DFT results

At the PBEsol level, RuO2 [P42/mnm] (at 1.5 GPa) shows a mean density of states in a window of roughly ±0.2 eV centred on E_F of 0.565 states/eV per atom. According to revPBE, Ba3Sr3Mn2N6 [P-6] (under biaxial strain of +4.5% in the (0001) plane, other dimensions fixed) has a calculated VBM–CBM gap of 0.00 eV. According to PBEsol, Zr3N2O3 [Cmc21] (remark: doubtful: it includes the strain energy of another functional's geometry) has a formation energy per atom of -2.68 eV/atom. According to PET-MAD-S 1.6 (machine-learned potential), a freestanding sheet of WReO6 has a lowest zone-center optical phonon frequency (negative if imaginary) of 54.14 cm⁻¹. At the MACE-MPA-0 (machine-learned potential) level, tetragonal tungsten silicide [I4/mmm] shows a formation energy per atom of -0.37 eV/atom. When it is measured, the formation enthalpy is -22 kcal/mol (C11 tetragonal). At the r2SCAN level, RbNa2V3O9 [P-1] shows a maximum site-projected spin moment of 0.000 μB. At the PET-OMAD-S+D3(BJ) (machine-learned potential) level, In3GaSe4 [Cm] shows a formation energy per atom of -0.44 eV/atom. According to PBE, RuFe2Pd [P4/mmm] (remark: doubtful) has a unit-cell edge length a of 3.049 angstrom, a c-axis length of 5.856 angstrom, a D_calc of 9.736 g/cc, a mean nearest-neighbour distance of 2.592 angstrom, a minimum first-shell distance around Fe of 2.577 angstrom and a longest Fe–X distance (X = first-shell neighbor) of 3.049 angstrom. According to PBE, β-PtTi has a D_calc of 12.55 g/cc, a mean nearest-neighbour distance of 2.753 angstrom, a unit-cell edge length a of 3.179 angstrom and an average nearest-neighbor distance at the 8-coordinate Pt site of 2.753 angstrom. As measured, PtTi (Pm-3m) has a = 3.192 Å (B2). According to MACE-MPA-0 (machine-learned potential), Fe3Co4Pt [Cmmm] (+2.4% uniaxial strain along [001]) has a strain energy E_s of 2.697 meV per atom and a uniaxial tensile stress (negative in compression) of 3.182 GPa. According to PBEsol, neodymia [P-3m1] (+1% (0001) biaxial strain) has a magnetization M of 1.20 μ_B/atom. According to PET-MAD-S 1.6 (machine-learned potential), Nb4N5 [I4/m] (-3% (100) biaxial strain) has a volume per atom of 10.8 Å³ per atom. Experimentally, unstrained Nb4N5 (I4/m) has a volume of 11.28 Å³/atom (diffraction). At the PET-OMat-S (machine-learned potential) level, Ge2Sb2Se2Te3 [Cm] shows a volume per atom of 30.3 Å³ per atom. According to PBE, InAlN2 [P3m1] (+2% uniaxial deformation along [0001], cell otherwise fixed) (remark: without LO-TO splitting) has a highest phonon wavenumber at q = 0 (without LO–TO splitting) of 662 cm⁻¹. According to PET-OMat-S (machine-learned potential), BaPdF4 [I4/mcm] (-1.5% (110) biaxial strain) has a volume per atom of 17.9 Å³ per atom. According to PBEsol, Zr6AlSb [C2/m] (-1% (001) biaxial strain) has a volume per atom of 21.0 Å³ per atom.